Computed values

## orthorhombic NiPt₄Al (#65)
r2SCAN results
elastic constant (C44): 102 GPa
elastic constant (C55): 146 GPa
elastic constant (C66): 94.2 GPa

## Y3Pd2AgIn3 (P-62m)
r2SCAN results
nearest neighbours (Ag–In): 2.82 Å
nearest neighbours (Pd–In): 2.89 Å
nearest neighbours (Y–Pd): 3.03 Å

## orthorhombic Mg₃AuZn (#74)
r2SCAN results
states at the Fermi level per eV per atom of its element (Au 5d): 0.033
states at the Fermi level per eV per atom of its element (Zn 3d): 0.004

## monoclinic La₂Ir₂Al (#15)
r2SCAN results
resistivity times mean free path along worst axis: 38.7 ×10⁻¹⁶ Ω m²

## Sr2Si2O5(OH)2·H2O (Fdd2)
HSE06 results
theoretical band gap: 6.8 eV

## cubic ZrIrSb (#216)
r2SCAN results
bulk over shear modulus: 2.11
longitudinal sound speed: 5.00 km/s
transverse sound speed: 2.69 km/s
mean sound speed: 3.00 km/s
Debye temperature: 323 K
minimum lattice thermal conductivity: 0.76 W/(m K)
observed: longitudinal speed of sound = 4.479 km/s (polycrystal, 97% dense, 295 K, ultrasonic measurement), transverse speed of sound = 2.486 km/s (polycrystal, 97% dense, 295 K, ultrasonic measurement), Debye temperature = 297 K (polycrystal, 97% dense, from elastic constants, from ultrasonic sound speeds)

## Li4TcH6 (C2/c)
r2SCAN results
theoretical band gap: 0.5 eV

## orthorhombic NiSiSe (#29)
r2SCAN results
energy above hull: 202 meV/atom
cohesive energy: 4.27 eV/atom
density: 5.96 g/cm³